Calculated properties

r2SCAN run on Au1 Hf1 Zn1 (space group P6_3/mmc, #194) finished: colour CIELAB (L*) = 81, colour CIELAB (a*) = -1, colour CIELAB (b*) = 8, colour CIELAB (C*) = 8
HSE06 run on Li2Mn(HPO4)(PO4) (space group P21) finished: sizes of the largest moments within atomic spheres (Mn) = 3.34 μB
r2SCAN+rVV10 run on C6H18B10O2 (space group P-1, #2) finished: volume = 8.4 Å³ per atom; vs lab value: volume = 9.27 Å³/atom (293 K, diffraction)
r2SCAN run on Al1 Ge1 Pt6 (space group P4/mmm, #123) finished: interband ε2 (0.5 eV) = 11, interband ε2 (0.75 eV) = 15, interband ε2 (1 eV) = 18, interband ε2 (1.25 eV) = 28, interband ε2 (1.5 eV) = 32, interband ε2 (2 eV) = 40
r2SCAN run on C1 Pt1 Ti2 V1 (space group P4/mmm, #123) finished: mean Bader charge (Ti) = 1.58 e, mean Bader charge (V) = 1.19 e, mean Bader charge (Pt) = -2.24 e, mean Bader charge (C) = -2.12 e
r2SCAN+U run on Mn1 O6 Sm2 Ti1 (space group P2_1/c, #14) finished: distance to the next valence band of its spin = 0.00 eV
r2SCAN+rVV10 run on Bi1 Rb2 Sb1 Sn2 (space group P3m1, #156) finished: hole mass (in the ab plane) = 0.58 m_e, hole mass (along c) = 0.13 m_e
r2SCAN+SOC run on Cs3ScCl6 (space group C2/c) finished: valence spin splitting = 0.00 meV, valence spin splitting coefficient α = 0.00 eV Å, conduction spin splitting = 0.00 meV, conduction spin splitting coefficient α = 0.00 eV Å
r2SCAN run on Ba3 Ga2 Pd2 (space group Immm, #71) finished: field gradient Vzz (Pd) = -11.3 ×10²¹ V/m², field gradient's asymmetry (Pd) = 0.02, quadrupole coupling size (Pd) = 180 MHz, highest NQR line (Pd) = 53.9 MHz, field gradient Vzz (Ga) = 3.31 ×10²¹ V/m², field gradient's asymmetry (Ga) = 0.64
r2SCAN+rVV10 run on DyAg(C2O4)(SO4)·H2O (space group C2/m, #12) (remark: 4f levels left out) finished: energy above hull = 53 meV/atom, density = 4.21 g/cm³
r2SCAN run on Mn (space group P4_132, #213) finished: states at the Fermi level per eV per atom of its element (Mn 3d) = 0.26
r2SCAN+rVV10 run on K2As3 (space group Fmmm) finished: gap slope with pressure = 19.7 meV/GPa, calculated gap slope with log volume = -0.34 eV, hydrostatic bulk modulus = 17.1 GPa
r2SCAN+rVV10 run on Au2 La6 N1 O1 (space group P2_1/c, #14) finished: resistivity times mean free path along worst axis = 34.4 ×10⁻¹⁶ Ω m²
r2SCAN run on Ca4Ni (space group Ibam) finished: mean Bader basin volume (Ca) = 27.7 Å³, mean Bader basin volume (Ni) = 57.9 Å³
r2SCAN run on Fe3 Ge1 N1 (space group P-4m2, #115) finished: states at the Fermi level per eV per atom of its element (Fe 3d) = 0.61, states at the Fermi level per eV per atom of its element (Ge 4s) = 0.050, states at the Fermi level per eV per atom of its element (Ge 4p) = 0.20, states at the Fermi level per eV per atom of its element (N 2p) = 0.091
r2SCAN+U run on Sr2LaTi2O7 (space group Cm) finished: magnetic moment = 0.08 μB per atom